First-principles data

- strontium dialuminate (SrAl₄O₇) in C2/c, uniaxial strain ε = -1% along [010]: SevenNet-0 (machine-learned potential) volume 13.4 Å³ per atom; vs expt.: unstrained SrAl4O7 (C2/c): volume 13.03 Å³/atom (diffraction)
- Pb3 S2 Se1 in C2/c, -2.4% (001) biaxial strain: GGA-PBEsol volume 26.0 Å³ per atom
- Cd6 Se1 Te5 in Cm, +1.5% (010) biaxial strain: bond-order (force field) volume 33.5 Å³ per atom
- Mg3 O4 Zn1 in Pm: GGA-PBEsol volume 11.9 Å³ per atom
- Pd1 V2 in P4/nmm: SCAN+rVV10 volume 13.7 Å³ per atom
- In5P2As2Sb in Cm: r2SCAN meta-GGA volume 28.6 Å³ per atom
- Rh1 Sb1 V1 in F4̄3m: SCAN volume 18.1 Å³ per atom
- Ge2 S10 Sn3 in P3̄m1, -1.6% (0001) biaxial strain: DFT-LDA volume 20.3 Å³ per atom
- K2SnF6 in P-31m: PET-MAD-S 1.6 (machine-learned potential) volume 17.7 Å³ per atom
- Sc3Pt2Ga in P4/mmm: GGA-PBEsol volume 17.5 Å³ per atom
- Hg3 S1 Se2 in Cc: optB88-vdW volume 29.1 Å³ per atom
- Ag3 Au1 La2 in Pmm2: HSE06 hybrid DFT volume 25.1 Å³ per atom
- B1 Ba1 O3 in P1: MACE-MPA-0 (machine-learned potential) volume 16.6 Å³ per atom
- Au1 In1 Pd3 Sn1 in P3m1: SevenNet-l3i5 (machine-learned potential) volume 17.7 Å³ per atom
- Cd1 Mg4 S5 in I4̄m2: GGA-PBEsol volume 23.0 Å³ per atom
- W3Mo in R-3m: HSE06 hybrid DFT volume 15.7 Å³ per atom
- As3 In4 N1 in Amm2: PBEsol+D3(BJ) volume 23.7 Å³ per atom
- Rh2O3(II)-type gallium oxide: GGA-PBEsol volume 9.4 Å³ per atom; vs expt.: Ga2O3 (C2/m): volume 10.44 Å³/atom (273 K, diffraction)
- TaAl in Cmmm: r2SCAN meta-GGA volume 16.5 Å³ per atom
- Al3 Ni2 Ti1 in P3̄m1: DFT-LDA volume 12.9 Å³ per atom
- Cu2 S4 V1 in P4̄2m, +0.8% (001) biaxial strain: r2SCAN+D3(BJ) volume 20.4 Å³ per atom
- Ag1 F4 Y1 in P4/mmm: PET-MAD-S 1.6 (machine-learned potential) volume 14.1 Å³ per atom
- BaSb2O6 in P4/mmm, +2% biaxial strain in the (001) plane: GGA-PBEsol volume 14.5 Å³ per atom; vs expt.: unstrained BaSb2O6 (P-31m): volume 15.59 Å³/atom (294 K, diffraction)
- Ge1 Li2 S4 Sn1 in Cm: HSE06 hybrid DFT volume 21.6 Å³ per atom